Ge4TeF6 (R3) was studied in rev-vdW-DF2, where its cell volume per atom equals 20 Å3/atom.
RuPt4NiSi4 (Amm2) (+1% uniaxial strain along [100]) was studied in PET-OMat-S (machine-learned potential), where its cell volume per atom equals 15 Å3/atom.
tetragonal YSi2 (-0.5% (110) biaxial strain) was studied in LDA, where its cell volume per atom equals 18 Å3/atom. Experiment gives unstrained YSi2 (P6/mmm) a volume of 17.71 Å³/atom (diffraction).
monoclinic C7H12Cl6N6O6 (C2) (external pressure of 1 GPa) was studied in r2SCAN+D4, where its cell volume per atom equals 11 Å3/atom. Experimentally, C7H12Cl6N6O6 (C2) at ambient pressure has a volume of 12.30 Å³/atom (295 K, diffraction).